Calculated properties

compound, space group, case, measured, theory, remark, result
rhombohedral InVO3, "R3c, #161", -, -, HSE06, doubtful: it includes the strain energy of another functional's geometry, mixing enthalpy with respect to R-3c In2O3 and R-3c V2O3 24.78 meV/atom
orthorhombic Zn2Cd2S3Se, "Fmm2, #42", "neutral S vacancy (VS) (site 2 of 2), 32-atom simulation cell, with respect to the elemental phases", -, PBEsol, -, defect formation energy 2.83 eV
orthorhombic Co2RhRb2S4, "Fmmm, #69", "Ir atom occupying a Co lattice site (IrCo), substituted fraction x = 1/8", -, r2SCAN, -, total magnetization of the cell 12 μB; maximum local spin moment 1.262 μB
triclinic ordered InAs0.75Sb0.25, "P1, #1", "neutral In vacancy (VIn) (site 5 of 5), 32 atoms per supercell", -, PBEsol, -, calculated energy gap between occupied and unoccupied states 0.000 eV
cubic FeMnSi2, "Fm-3m, #225", "Ni atom occupying a Mn lattice site (NiMn), substituted fraction x = 1/8", -, optB86b-vdW, doubtful: it includes the strain energy of another functional's geometry, substitution energy E_sub -0.28 eV
Hf3PtS8, P2/m, "sheet, 2 layers", -, HSE06+D3(BJ), -, ionization energy 6.80 eV
hexagonal Ga3NiSc3Ge2 (10-10) surface, "P-62m, #189", 17.2 Å thin film, -, HSE06, -, DOS within ~0.2 eV of EF 0.313 states/eV per atom
SrNb2O6, P-31m, -, SrNb2O6 (P21/c): volume = 13.18 Å³/atom (diffraction), HSE06, -, V/N 14.4 Å3/atom
rhombohedral CdRb4P2, "R-3m, #166", "Ge atom occupying a P lattice site (GeP), substituted fraction x = 1/8", -, DD-RSH-CAM, -, total magnetization of the cell 1 μB; maximum local spin moment 0.272 μB
orthorhombic Cu2Ba3O5, "Immm, #71", -, -, r2SCAN, -, calculated band gap 0.00 eV
Mg2AgGaS4, I-42m, -, -, LDA, doubtful, hole effective mass mh* harmonically averaged over directions 0.726 m0
CsC, Pnma, "(010) surface, 9.8 Å film", -, LDA, "doubtful: the cells may differ in a second way, such as a distortion that only some of them made, so their differences needn't come from the stated change", calculated band gap 3.05 eV
triclinic Ga7N2P3As2, "P1, #1", "neutral N self-interstitial (N(i)), 28-atom simulation cell, with respect to the elemental phases", -, HSE06, doubtful: it includes the strain energy of another functional's geometry, defect formation energy 2.06 eV
tetragonal USbAs, "P4/nmm, #129", -, volume = 24.32 Å³/atom (diffraction), PBEsol, -, V/N 23.0 Å3/atom
macedonite (lead titanium oxide), -, "P atom occupying a Pb lattice site (PPb), substituted fraction x = 1/8", -, r²SCAN+rVV10, -, total magnetization of the cell 1 μB; maximum local spin moment 0.147 μB
trigonal BiBa3AsS8, "P3m1, #156", -, -, HSE06, doubtful: the cell and its end members may not have kept one structure, mixing enthalpy with respect to P-3m1 Ba3As2S8 and P-3m1 Ba3Bi2S8 9.702 meV/atom
tetragonal Zn2Pt2RhIrSc2, "P-4m2, #115", -, -, rSCAN, -, calculated band gap 0.00 eV
hexagonal FeMnAs (10-10) surface, "P-62m, #189", 10.7 Å thin film, -, r²SCAN+rVV10, -, work function 4.35 eV
cubic CdSe (cadmium(II) selenide), "Fm-3m, #225", "S atom occupying a Se lattice site (SSe), substituted fraction x = 1/27", -, mBEEF, doubtful: it includes the strain energy of another functional's geometry, substitution energy E_sub -0.13 eV
orthorhombic NbZr2Hf2N5, "Imm2, #44", -, -, PET-OMAD-S (machine-learned potential), -, V/N 11.4 Å3/atom
trigonal Zn2HgS2Te, "P3m1, #156", "As atom occupying a S lattice site (AsS) (next to 1 Hg and 3 Zn), substituted fraction x = 1/8", -, r2SCAN, -, a-axis lattice constant 4.084 angstrom; cell parameter along the c axis 10.26 angstrom; mean dopant–neighbour distance over the 4 closest atoms 2.444 angstrom; ΔV_atom/V_atom 0.288 %
cubic ordered Mg0.75Cd0.25S, "P-43m, #215", "Ga atom occupying a Cd lattice site (GaCd), substituted fraction x = 1/8", -, SevenNet-0 (machine-learned potential), -, substitution energy E_sub -0.22 eV
YZn2Al2, I4/mmm, "In substituting for Al, 10% In", -, r2SCAN, -, a-axis lattice constant 4.093 angstrom; cell parameter along the c axis 11.00 angstrom; mean dopant–neighbour distance over the 8 closest atoms 2.794 angstrom; ΔV_atom/V_atom 1.611 %
orthorhombic PdY2Ge, "Amm2, #38", -, -, PBEsol, -, V/N 22.1 Å3/atom
orthorhombic AlGa3P2As2, "Fmm2, #42", -, -, HSE06, -, a-axis lattice constant 7.866 angstrom; unit cell dimension b 7.867 angstrom; cell parameter along the c axis 11.14 angstrom; density 4.317 g/cc; mean nearest-neighbor separation 2.395 angstrom; avg. distance from Ga to its 4 NNs 2.411 angstrom
tetragonal In4AgNi, "P4/mmm, #123", -, -, LDA, -, DOS within ~0.4 eV of EF 0.419 states/eV per atom
tetragonal TiTa2O6 (001) surface, "P4_2/mnm, #136", 17.8 Å thin film, -, HSE06, -, net magnetic moment μ 0.11 μ_B/atom
tetragonal GaTi2, "I4/mmm, #139", "Sn atom occupying a Ga lattice site (SnGa), substituted fraction x = 1/9", -, r2SCAN, -, a-axis lattice constant 3.231 angstrom; cell parameter along the c axis 9.427 angstrom; mean dopant–neighbour distance over the 8 closest atoms 2.811 angstrom; ΔV_atom/V_atom 1.455 %
trigonal VWTa2S8, "P3m1, #156", "P atom occupying a S lattice site (P(S)) (site 6 of 8), substituted fraction x = 1/24", -, PBEsol+DMFT, -, largest long-lived d-shell local moment in the paramagnetic state 0.562 μB; largest instantaneous d-electron local moment 1.829 μB
orthorhombic PdLa3, "Cmcm, #63", -, -, r2SCAN, -, a-axis lattice constant 3.961 angstrom; unit cell dimension b 12.42 angstrom; cell parameter along the c axis 10.24 angstrom
OsTlOCl4, -, "As substituting for O in a sheet, 1 in 4", -, LDA, -, work function 6.52 eV
monoclinic WCa2SeO8, "P2/c, #13", -, -, PBEsol, -, enthalpy of formation -2.22 eV atom⁻¹